DFT results

| Compound | Symmetry | System | Method | Theoretical band gap [eV] | measured |
|---|---|---|---|---|---|
| Ba2IrAl | R3m | - | HSE12s | 0.00 | - |
| IGZO | R3m | (11-20) slab, 8.3 Å thin film | HSE06+D3(BJ) | 2.97 | bulk InGaZnO4 (R-3m): band gap 3.27 eV (powder, optical gap) |
| Ta6W5Ru | Immm | (001) slab, 13.6 Å thin film | N12 | 0.00 | - |
| Ca2RhF8 | C2/m | - | HSE06 | 2.16 | - |
| CsYMnBr6 | P312 | - | PBEsol+DMFT | 4.07 | - |
| V6Au | - | (10-10) thin film, ~10 Å thick ({541} of the parent cubic lattice) | PBEsol | 0.00 | - |
| Ta3W2Mo3 | Immm | - | BLYP | 0.00 | - |
| Mn5FeCo4 | P4/mmm | (110) surface, 5.9 Å film | r²SCAN | 0.00 | - |
| Al2SiTe | I-42d | (110) surface, 10.5 Å film | HISS | 1.22 | - |
| gamma-palladium chloride | P21/c | freestanding sheet, 4-layer-thick film | HSE06 | 2.12 | - |
| CuI2Br | P21/m | - | r2SCAN+D3(BJ)-ATM | 0.64 | - |
| pyrite-type platinum pernitride | - | - | r2SCAN0 | 3.30 | - |
| layered LiRhO2 | R-3m | (11-20) slab, 9.1 Å thin film | HSE06 | 1.10 | - |
| YSc2N | R-3m | (11-20) slab, 9.7 Å thin film | HSE06 | 0.00 | - |
| scheelite-type scandium vanadate | I41/a | - | sX-LDA | 4.06 | ScVO4 (I41/amd): optical gap 3.49 eV (77 K, lowest band of the luminescence excitation spectrum) |
| barium fluorosilicate | Fm-3m | (001) slab, 12.8 Å thin film | PBEsol | 6.56 | - |
| W2VMoS2Te5Se | P1 | - | HSE06+D3(BJ) | 0.00 | - |
| In2Au4BiSb | Amm2 | - | r²SCAN | 0.00 | - |
| BaRuP | P4/nmm | (101) slab, 3.7 Å thin film | r2SCAN+SOC | 0.00 | - |
| HfSn4SSe9 | Cm | sheet, 1 layer | rVV10 | 0.20 | - |
| BaMgGaSn2 | I-4m2 | - | PBEsol | 0.00 | - |
| BaRhCu2 | - | (11-20) film, about 8 Å thick (on the ordered crystal's own axes) | HSE06 | 0.00 | - |
| Hf3TiAs4 | P3m1 | - | r²SCAN | 0.00 | - |
| ZrMnP | Pnma | - | HSE06 | 0.00 | - |